DFT results

monoclinic CuZnF5 (space group C2/m, No. 12)
functional: PBEsol
net magnetic moment: 0.16 μB per atom

rhombohedral CoPtAl6 (space group R3m, No. 160), with the lattice vectors of CoNiAl6
functional: PBEsol
net magnetic moment: 0.10 μB per atom

rhombohedral Li2RuBr6 (space group R-3, No. 148)
functional: rev-vdW-DF2
net magnetic moment: 0.22 μB per atom

monoclinic GdSiO (space group C2/m, No. 12)
functional: PBEsol
net magnetic moment: 0.00 μB per atom

MnRhCoAl (space group F-43m)
functional: r²SCAN
net magnetic moment: 1.08 μB per atom

orthorhombic FeAl (iron monoaluminide) (space group Pnma, No. 62)
functional: r²SCAN
net magnetic moment: 1.15 μB per atom

tetragonal VAu5Ag2 (space group I4/mmm, No. 139)
functional: LDA
net magnetic moment: 0.29 μB per atom

trigonal Fe2Co9Pd (space group P3m1, No. 156), uniaxial strain ε = -2% along [0001]
functional: PBEsol
net magnetic moment: 1.61 μB per atom

cubic VMnFeAl (space group F-43m, No. 216)
functional: LDA
net magnetic moment: 0.16 μB per atom
experiment: saturation moment per atom = 0.21 μB (quaternary Heusler with Fe/Mn disorder, 3 K, isothermal magnetization)

UPSe (space group P4/nmm)
functional: PBEsol+SOC
net magnetic moment: 0.50 μB per atom
experiment: UPSe (I4/mmm): saturation moment per atom = 0.3433 μB (5 K, spontaneous moment from easy-axis magnetisation)

triclinic CuMnO2 (space group P-1, No. 2), +2% strain along [100], no Poisson relaxation
functional: r²SCAN
net magnetic moment: 0.00 μB per atom

SrMnCl4 (space group P2/m), on the lattice of CaMnCl4
functional: M11
net magnetic moment: 0.83 μB per atom

rhombohedral Mn4Be3S6Se (space group R3m, No. 160)
functional: r²SCAN
net magnetic moment: 1.43 μB per atom

FeCoPd4Ni5 (space group Cm), -3% biaxial strain in the (001) plane
functional: PBEsol
net magnetic moment: 0.83 μB per atom

ε-triiron nitride, spin spiral with a rotation angle of 90°
functional: WC
net magnetic moment: 0.00 μB per atom
experiment: Fe3N (P6322): net moment = 1.5 μB/atom

rhombohedral FePtO3 (space group R-3, No. 148)
functional: PBEsol
remark: not the ground state
net magnetic moment: 0.00 μB per atom

hexagonal PtNi6Ge (space group P-6m2, No. 187), opposite spins on successive (0001) layers
functional: rMS-RPBEl
net magnetic moment: 0.38 μB per atom

orthorhombic EuCa2Ga4 (space group Immm, No. 71)
functional: PBEsol
net magnetic moment: 1.00 μB per atom

cubic UNi4In (space group F-43m, No. 216)
functional: r²SCAN
net magnetic moment: 0.30 μB per atom

cubic TiCo4Ni (space group F-43m, No. 216)
functional: mBEEF
remark: doubtful
net magnetic moment: 0.99 μB per atom

Nb8AlCo3Mo4 (space group Pm-3m)
functional: r²SCAN
net magnetic moment: 0.22 μB per atom

tetragonal MnCoPt6 (space group P4mm, No. 99)
functional: PBEsol
net magnetic moment: 0.00 μB per atom

orthorhombic VMnCoNi (space group Pmmm, No. 47)
functional: mBEEF
remark: doubtful
net magnetic moment: 0.67 μB per atom

tetragonal PbPr2Sc2O7 (space group I4/mmm, No. 139), under 6 GPa pressure
functional: PBEsol
net magnetic moment: 0.33 μB per atom

monoclinic FeMnO3 (space group P2_1/m, No. 11), under 12 GPa pressure
functional: r²SCAN
net magnetic moment: 1.40 μB per atom

MgFePdPt (space group Pmm2)
functional: TM
net magnetic moment: 0.88 μB per atom

tetragonal Co2FeB2 (space group P4/mbm, No. 127)
functional: LDA
net magnetic moment: 0.40 μB per atom

monoclinic Hf2ZrMoSe8 (space group C2/m, No. 12)
functional: r2SCAN+rVV10
remark: doubtful: the cell isn't fully relaxed
net magnetic moment: 0.17 μB per atom

monoclinic AuCrTe2 (space group Cm, No. 8)
functional: PBEsol
remark: not the ground state
net magnetic moment: 0.00 μB per atom

trigonal SrCa2CuSi2O8 (space group P-3m1, No. 164)
functional: HSE06
net magnetic moment: 0.07 μB per atom

orthorhombic MnV2B4 (space group Immm, No. 71)
functional: LDA
net magnetic moment: 0.20 μB per atom

tetragonal NiZrGeAs (space group P4/nmm, No. 129), +1.5% shear, axes [110] and [001]
functional: r²SCAN
net magnetic moment: 0.09 μB per atom